First-principles data

HSE06 gives Nb4Au3 [P6/mmm] a Voigt–Reuss–Hill shear modulus of 65.50 GPa, an isotropic Young's modulus in the Voigt–Reuss–Hill (VRH) scheme of 176.3 GPa, an elastic modulus C11 of 275.1 GPa, an elastic modulus C12 of 188.4 GPa, an elastic modulus C13 of 116.8 GPa and an elastic modulus C33 of 321.2 GPa.
evGW0@r2SCAN predicts that triclinic Ba2Te2SeS [P1, no. 1] ((001) plane strained biaxially by -1.2%) has a calculated bandgap of 1.88 eV.
PBEsol gives trigonal KRhSe2 [P-3m1, no. 164] a Debye temperature from elastic constants of 277.6 K.
PBEsol on HSE06 bands with spin–orbit coupling predicts that rhombohedral CdZnSeTe [R3m, no. 160] has an isotropic average of the electron mobility at T = 300 K of 894.9 cm2/V·s, an in-plane (basal) electron mobility at 300 K of 870.0 cm2/V·s, an electron mobility μ_e in the c direction at 300 K of 944.8 cm2/V·s, an electron mobility μ_n (avg. in strained plane, T = 300 K) of 907.4 cm2/V·s, a mobility of electrons along the normal to the strained plane at T = 300 K of 870.0 cm2/V·s and a one-third of the trace of the hole mobility tensor at 300 K of 135.9 cm2/V·s.
r²SCAN predicts that rhombohedral Ca2Rh3Cu [R-3m, no. 166] has a calculated bandgap of 0.00 eV.
PBEsol gives tetragonal CaAg2SiTe4 [I-42m, no. 121] an electron effective mass of 0.16 mₑ.
SCAN+rVV10 gives trigonal HfTiS4 [P-3m1, no. 164] (+3.6% biaxial strain in (0001), no Poisson relaxation) a calculated bandgap of 0.58 eV.
HSE06 predicts that cubic SrMgIn2 [Fm-3m, no. 225] has a ΔH_f of -0.32 eV per atom.
rev-vdW-DF2 gives rhombohedral TiSi3C4 [R3m, no. 160] (remark: doubtful: it includes the strain energy of another functional's geometry) a ΔH_f of -0.24 eV per atom.
HSE06 predicts that tetragonal Zr6WPt [I4/mmm, no. 139] has a calculated bandgap of 0.00 eV.
PBEsol predicts that BeZn3SeTe3 [Amm2] has a compression modulus of 56 GPa.
r2SCAN+D3(BJ) predicts that rhombohedral Ag6N2O6SeS [R3, no. 146] has a wavenumber of the lowest-lying optical phonon at the Brillouin zone centre (negative if imaginary) of 47.19 cm-1, a mean clamped-ion dielectric constant of 4.918 and a n_∞ (orientational average) of 2.218.
r²SCAN gives Zr2GaN [R-3m] (on the lattice of Ti2GaN) a ρ_0λ within the basal plane of 13.76 10⁻¹⁶ Ω m² and an out-of-plane (c-axis) ρλ product of 15.07 10⁻¹⁶ Ω m².
Experiment gives VC0.5 (alloy, orthorhombic, Pbcn) a band gap of 0 eV (a metal, no gap). N12-SX gives trigonal CV2 [P-3m1, no. 164] a calculated bandgap of 0.00 eV.
r²SCAN gives tetragonal Fe3Si4 [I4/mmm, no. 139] a ρ_calc of 6.169 g/cm^3, an average nearest-neighbor distance of 2.343 Å, a cell parameter a of 2.892 Å, a unit-cell parameter c of 18.01 Å and a mean first-shell distance at the Fe site of 2.537 Å.
r2SCAN+rVV10 predicts that monoclinic Cr4Se5S3 [Cm, no. 8] has a compression modulus of 48 GPa.
rVV10 gives 1T-VTe2 [P-3m1, no. 164] ([1-100]–[11-20] shear strain: +6.75%) (remark: without LO-TO splitting) a highest Γ-point phonon frequency of 249 cm-1.
PBEsol gives Li4Ba2Ca2Sb3As [Cm] (remark: doubtful: it relaxed to a cell whose proportions differ from the given one's by over 8%) a V/N of 25.9 Å3/atom.
r²SCAN predicts that tetragonal La3Cu [P4/mmm, no. 123] has a ρ_0λ within the basal plane of 9.244 10⁻¹⁶ Ω m² and an out-of-plane (c-axis) ρλ product of 15.11 10⁻¹⁶ Ω m².
r²SCAN predicts that orthorhombic InAl4P5 [Imm2, no. 44] ([100]–[001] shear strain: +6.75%) has an average nearest-neighbor distance of 2.368 Å, a shortest Al–X distance (X in the first shell) of 2.348 Å and a longest Al bond length in the first coordination shell of 2.430 Å.
DD-PBE0 predicts that rhombohedral AlSiTe [R-3m, no. 166] has a calculated bandgap of 1.49 eV.
r²SCAN gives rhombohedral MgHg2ZnTe4 [R3m, no. 160] a wavenumber of the lowest-lying optical phonon at the Brillouin zone centre (negative if imaginary) of 17.90 cm-1.
SevenNet-0 (machine-learned potential) gives ThCr2Si2-type SrCo2Si2 a wavenumber of the lowest-lying optical phonon at the Brillouin zone centre (negative if imaginary) of 122.2 cm-1.
SevenNet-l3i5 (machine-learned potential) gives Tl2SrPb2Se4 [C2/m] (remark: doubtful: it relaxed to a cell whose proportions differ from the given one's by over 8%; without LO-TO splitting) a highest Γ-point phonon frequency of 169 cm-1.
r2SCAN0 gives rhombohedral InGa5Sb6 [R3, no. 146] ((0001) plane strained biaxially by +2%) a calculated bandgap of 1.09 eV.
PBEsol gives tetragonal ZrTiPt [I4mm, no. 107] a room-temperature resistivity of 25.8 micro-ohm cm.
In experiments on TaAs (I41md), the highest zone-centre phonon is 261 cm⁻¹ (at room temperature, by polarised Raman scattering, on a single crystal). SOGGA11 gives TaAs [I41md] (+0.5% uniaxial strain along [001]) (remark: without LO-TO splitting) a highest Γ-point phonon frequency of 242 cm-1.
MACE-MPA-0 (machine-learned potential) predicts that tetragonal Al2CS [I-42d, no. 122] has a compression modulus of 116 GPa.
r²SCAN predicts that orthorhombic Cr2FeAl [Pmmm, no. 47] ((001) plane strained biaxially by +1.2%) has a V/N of 12.7 Å3/atom.
LDA predicts that rhombohedral K3MoO3F3 [R3, no. 146] has a ΔH_f of -2.74 eV per atom.
TASK predicts that Hf2PtNiGe2 [P-4m2] has a reciprocal of the direction-averaged inverse hole effective mass of 0.362 mₑ.
LDA predicts that orthorhombic ZrTi2O [Cmmm, no. 65] has a V/N of 14.0 Å3/atom.